## Pb2Nb2O7 (space group No. 12), in the Sn2Nb2O7 lattice
evGW0@r2SCAN results
computed minimum vertical band gap: 4.371 eV

## MnCu2Ga (space group No. 225)
HSEsol results
lowest optical phonon frequency at Γ (imaginary shown as negative): 141.9 cm^-1

## Al2S3 (space group No. 44)
HSE06 results
computed minimum vertical band gap: 3.065 eV
observed: Al2S3 (α, P61): band gap = 4.1 eV (300 K)

## AlAu (space group Cm)
PBEsol results
atomic volume: 16.4 A^3/atom

## TiSe2 (space group No. 186)
LDA results
atomic volume: 20.6 A^3/atom
observed: TiSe2 (P-3m1): volume = 21.60 Å³/atom (diffraction)

## tungstenite (WS2) (space group No. 194), uniaxial ε_[11-20] = +2.25%, ε⊥ = 0
GFN1-xTB (tight binding) results
strain energy: 5.189 meV/atom
uniaxial stress (tension positive): 4.200 GPa

## MgPtPdAu (space group No. 47)
PBEsol results
ρ(300 K): 7.6 μΩ cm

## BeZnSe2 (space group No. 33), at a pressure of 6 GPa
optB86b-vdW+U results
computed energy gap: 2.92 eV

## Ba2Bi2O2Te2S (space group No. 12)
HSE12s results
remark: doubtful
effective mass of electrons: 0.27 mₑ

## Sr2Au3Ga (space group No. 25)
SCAN+rVV10 results
DOS near EF (about ±0.4 eV): 0.492 states/eV per atom

## TiSn3S6Se2 (space group No. 166)
HSE06 results
computed minimum vertical band gap: 1.229 eV

## W2Ta3 (space group No. 12), in the Nb2Ta3 lattice
OFR2 results
computed energy gap: 0.00 eV

## SrLaAsS (space group No. 160)
r2SCAN results
atomic volume: 29.1 A^3/atom

## IrPt2Pd (space group No. 123)
HSE06 results
elastic Debye temperature θD: 281.7 K

## zinc-blende HgTe, at a pressure of 1 GPa
SCAN results
atomic volume: 33.3 A^3/atom
observed: HgTe (F-43m) at ambient pressure: volume = 33.85 Å³/atom (diffraction)

## SrPtZnAl2 (space group No. 107)
WC results
DOS near EF (about ±0.2 eV): 0.530 states/eV per atom